The (110) facet of tetragonal Mo3WNb in #107 (slab thickness = 4.5 Å) was studied in DFT (r2SCAN), where its surface energy equals 2.95 J/m2.

stannite copper zinc tin sulfide was studied in CAM-B3LYP, where its calculated maximum gap around the Fermi energy equals 3.839 eV and its calculated HOMO-LUMO energy gap ΔE_HL equals 3.839 eV.

Within hybrid DFT (HSE06), a hafnium-on-titanium substitution (Hf_Ti) in rhombohedral W6Ti in #166 (site fraction 1/4) is found to have a ΔE_sub of 0.71 eV.

The (10-10) facet of hexagonal Ru3Sc3BP2 in #189 (slab thickness = 22.6 Å) was studied in DFT (r2SCAN), where its surface energy equals 2.18 J/m2.

A gallium-on-boron substitution (Ga_B) (site 1 of 3) in hP12-tungsten diboride in #194 (3.12% Ga doping) was studied in DFT (r2SCAN), where its average DOS within approximately ±0.4 eV of the Fermi level equals 0.261 states/eV per atom.

orthorhombic ZnSe (zinc(II) selenide) in #59 was studied in DFT (r2SCAN), where its cell volume per atom equals 24.6 Å3/atom. In the lab, ZnSe (F-43m) shows a volume of 22.55 Å³/atom (diffraction).

The (110) facet of tetragonal ZnAu2Y3 in #123 (slab thickness = 10.1 Å) was studied in DFT (PBEsol), where its WF equals 3.45 eV.

A barium-on-strontium substitution (Ba_Sr) (site 3 of 3) in orthorhombic Fe4CaSr3O12 in #38 (site fraction 1/6) was studied in DFT (PBEsol), where its average DOS within approximately ±0.4 eV of the Fermi level equals 0.256 states/eV per atom, its spin polarisation in the vicinity of the Fermi level equals -32.51 %, its net spin magnetisation per cell equals 26.39 μB and its highest spin magnetic moment among all atomic sites equals 2.603 μB.

A phosphorus-on-sulfur substitution (P_S) (site 2 of 2) in monoclinic Ca5SrS6 in #12 (site fraction 1/24) was studied in hybrid DFT (HSE06), where its calculated maximum gap around the Fermi energy equals 1.682 eV, its calculated HOMO-LUMO energy gap ΔE_HL equals 1.268 eV, its net spin magnetisation per cell equals 1 μB and its highest spin magnetic moment among all atomic sites equals 0.615 μB.

Within MACE-MPA-0 (machine-learned potential), a lead-on-tin substitution (Pb_Sn) (next to 6 Se) in trigonal Sn2TaSSe5 in #156 (site fraction 1/8) (remark: doubtful: it includes the strain energy of another functional's geometry) is found to have a ΔE_sub of 1.12 eV.

Within Stillinger-Weber (force field), CdZn4S3Se2 in I-4m2 is found to have a Hill shear modulus of 27.93 GPa, a modulus of elasticity (Hill average) of 74.50 GPa, a C11 of 120.5 GPa, a C12 of 47.79 GPa, a C13 of 57.95 GPa and a C33 of 104.6 GPa.

Within DFT (r2SCAN), the (010) surface of Ca3Zn2Ge4 in C2/m (6.3 Å film) is found to have an average DOS within approximately ±0.2 eV of the Fermi level of 0.481 states/eV per atom.

A neutral strontium-site vacancy (V_Sr) in cubic MgSr3O in #221 (supercell size: 40 atoms) was studied in DFT (PBEsol), where its average DOS within approximately ±0.4 eV of the Fermi level equals 0.714 states/eV per atom.

Within r2SCAN+rVV10+SOC, the (11-20) facet of rhombohedral NiTe (nickel(II) telluride) in #160 (slab thickness = 10.3 Å) (remark: doubtful: it includes the strain energy of another functional's geometry) is found to have a surface energy of 0.73 J/m2.

A zinc-on-niobium substitution (Zn_Nb) in A15 PtNb3 in #223 (site fraction 1/24) was studied in DFT (r2SCAN), where its ΔE_sub equals 0.25 eV.

Within MS-PBEl, Zr substituting for Ti (14-fold site) in Ti3MnRh2 in P4/mmm (1 in 12) is found to have an average DOS within approximately ±0.4 eV of the Fermi level of 0.702 states/eV per atom.